Within r2SCAN, LiSc2NbN4 (Fmm2) is found to have a computed widest gap near the Fermi level of 0.994 eV and a computed gap between filled and empty levels of 0.994 eV.

Within SCAN+rVV10, a neutral Bi_{Sb} center (next to 3 Se and 3 Te) in Bi4Sb2Se3Te6 (P3m1) (60-site supercell) is found to have a computed widest gap near the Fermi level of 0.304 eV and a computed gap between filled and empty levels of 0.304 eV.

Within HSE06, a neutral V_{N} center (next to 3 Ga, 1 Sc and 2 Y) in yttrium scandium gallium nitride YScGa2N4 (P2/m) (32-site supercell) is found to have a computed widest gap near the Fermi level of 0.888 eV, a computed gap between filled and empty levels of 0.549 eV, a net spin moment of the cell of 1 μB and a largest spin moment on one atom of 0.103 μB.

Within PBEsol, a W_{Ge} center in Gd2GeO5 (P21/c) (1-in-4 replacement) is found to have a computed widest gap near the Fermi level of 2.250 eV and a computed gap between filled and empty levels of 0.025 eV.

A Te_{Br} center (5-fold site) in potassium nickel bromide K2NiBr5 (I4mm) (1-in-20 replacement) was studied in HSE06, where its computed widest gap near the Fermi level equals 0.595 eV, its computed gap between filled and empty levels equals 0.538 eV, its net spin moment of the cell equals 3 μB and its largest spin moment on one atom equals 1.327 μB.

the rubidium sodium platinum fluoride RbNaPtF6 (P312) was studied in HSE06, where its computed widest gap near the Fermi level equals 5.006 eV and its computed gap between filled and empty levels equals 5.006 eV.

Within HSE06, a Pt_{Ni} center in NiC2N2S2 (C2/m) (1-in-4 replacement) is found to have a computed widest gap near the Fermi level of 2.345 eV, a computed gap between filled and empty levels of 2.345 eV, a net spin moment of the cell of 6 μB and a largest spin moment on one atom of 1.578 μB. When undoped NiC2N2S2 (C2/m) is measured, the band gap is 2.5 eV (powder, diffuse reflectance).

Ba2Ag2SeTeF2 (P4mm) was studied in HSE06, where its computed widest gap near the Fermi level equals 2.238 eV and its computed gap between filled and empty levels equals 2.238 eV.